zinc silicate phase II
functional: HSE06
net spin moment: 0.00 μ_B/atom

RaO (radium oxide) (P6_3/mmc, no. 194)
functional: r²SCAN
E_f: -2.52 eV per atom

CdBaSbF (P4/nmm, no. 129)
functional: r2SCAN+rVV10
D_calc: 6.36 g/cm³
E_coh per atom: 3.86 eV per atom

Cs3P3O2F16 (P-1, no. 2), (110) slab
functional: r2SCAN+rVV10
surface energy γ: 0.17 J/m²

TlGeO3 (Pm-3m, no. 221), (310) slab
functional: r2SCAN+rVV10
remark: perhaps lowered by a distortion
surface energy γ: 0.73 J/m²

Sc2NiCu (Fm-3m), spin-orbit: if heavy
functional: r²SCAN
ρ(300 K) for 8 nm × 8 nm wire (r2SCAN, SOC-corrected where applicable): 23.7 μΩ-cm

Ru2B (P4_2/mnm, no. 136), (101) slab
functional: r²SCAN
surface energy γ: 1.62 J/m²

pyrite-type germanium dioxide
functional: r²SCAN
E_f: -1.58 eV per atom
measured: GeO2 (phase not stated): formation enthalpy = -538 kJ/mol (298 K)

Al4Si3O12 (I-42d, no. 122)
functional: HSE06
mean atomic volume: 9.3 A^3/atom

B2O3 (boron oxide) (Pbca, no. 61), temperature: 300, bands: hse06, carriers: electrons, doping: 19
functional: r2SCAN's bands fitted to HSE06's (with spin-orbit coupling)
Eg of the adopted band structure in HSE06 with spin-orbit interaction: 10.45 eV

Pt5Pd3Se8 (Pm, no. 6)
functional: HSE06
calculated band-gap energy: 0.85 eV

CuScS2 (P63mc)
functional: HISS
band gap calculated with HISS: 2.29 eV
calculated Eg^dir − Eg (HISS): 0.85 eV
measured: CuScS2 (P3m1): band gap = 2.05 eV (powder, diffuse reflection spectroscopy)